formula & space group & functional & remark & heat of formation [eV atom⁻¹] & measured \\
\hline
quaternary Heusler CoFeCrGe & - & MACE-MPA-0 (machine-learned potential) & - & -0.05 & - \\
Cu3AlCo3 & Imm2, no. 44 & LDA & doubtful: it includes the strain energy of another functional's geometry & 0.04 & - \\
ordered Hg0.5Zn0.5Te & P3m1, no. 156 & PBEsol+D3 & doubtful: it includes the strain energy of another functional's geometry & -0.19 & - \\
AuRu3Y2 & R-3m, no. 166 & BEEF-vdW & - & -0.35 & - \\
Hg5CdS5Se & P3m1, no. 156 & HSE06 & - & -0.31 & - \\
CrNb3 & Immm, no. 71 & AM05 & doubtful: it includes the strain energy of another functional's geometry & 0.09 & - \\
InAu5 & P2/m, no. 10 & PET-OMat-S (machine-learned potential) & doubtful & -0.10 & - \\
Lu5N3O3 & Pmm2, no. 25 & SevenNet-l3i5 (machine-learned potential) & - & -2.36 & - \\
YO2 & Fm-3m, no. 225 & PBEsol & - & -2.78 & - \\
Ca3Sr2BaO6 & C2, no. 5 & PBEsol & - & -2.69 & - \\
Sn2Tl4FeSc2 & I4/mmm, no. 139 & MACE-MPA-0 (machine-learned potential) & - & 0.01 & - \\
Ni6PtFe5 & Cmmm, no. 65 & N12 & doubtful: it includes the strain energy of another functional's geometry & -0.05 & - \\
Sr2PbO4 & I4/mmm & MACE-MPA-0+D3(BJ) (machine-learned potential) & - & -2.22 & Sr2PbO4 (Pbam): formation enthalpy = -1565 kJ/mol (powder, 298.15 K, isoperibol solution calorimetry in 6M HCl) \\
Na2VS2F & C2/m & r2SCAN & doubtful: it includes the strain energy of another functional's geometry & -1.85 & - \\
Co2IrSi2 & P3m1 & PBEsol & - & -0.15 & - \\
GaCuPtSc & F-43m, no. 216 & PBEsol & - & -0.71 & - \\
Co2CrB4 & Immm, no. 71 & r2SCAN & - & -0.31 & - \\
AlCoSc2 & P4/mmm, no. 123 & PBEsol & - & -0.42 & - \\
PdCo2GeSi2 & P4/mmm, no. 123 & MS0 & doubtful: it includes the strain energy of another functional's geometry & -0.20 & - \\
Pt2CoTi2Si4 & P-3m1, no. 164 & r2SCAN & - & -0.67 & - \\
NbTaTe & P4mm, no. 99 & MACE-MPA-0 (machine-learned potential) & doubtful: it includes the strain energy of another functional's geometry & -0.26 & - \\
IrGe & P63mc, no. 186 & PET-OMAD-S (machine-learned potential) & - & 0.32 & IrGe (Pnma): formation enthalpy = -66.2 kJ/mol (by direct synthesis calorimetry) \\
Bi2NiFeZr4 & Pm, no. 6 & r2SCAN & - & -0.31 & - \\
PbGe3Te4 & Pm-3m, no. 221 & SCAN & doubtful: it includes the strain energy of another functional's geometry & -0.07 & - \\
SrCa2Tl4O9 & R32 & PBEsol & - & -1.53 & - \\
Bi2Sr3Te6 & R-3m, no. 166 & LDA & doubtful: it includes the strain energy of another functional's geometry & -1.08 & - \\
Sc3C & R-3c, no. 167 & r2SCAN & - & -0.36 & - \\
lacunar spinel GaTi4S8 & - & r2SCAN & - & -1.48 & - \\
SnHgCuAgS4 & I-4, no. 82 & PBEsol & - & -0.30 & - \\
MoCrW2 & P4/mmm, no. 123 & HSE06 & doubtful: it includes the strain energy of another functional's geometry & 0.28 & - \\
Mo6Ta & Fmmm, no. 69 & r²SCAN+SOC & doubtful: it includes the strain energy of another functional's geometry & -0.05 & - \\
BeCdPb2Te4 & P3m1, no. 156 & LDA & doubtful: it includes the strain energy of another functional's geometry & -0.12 & - \\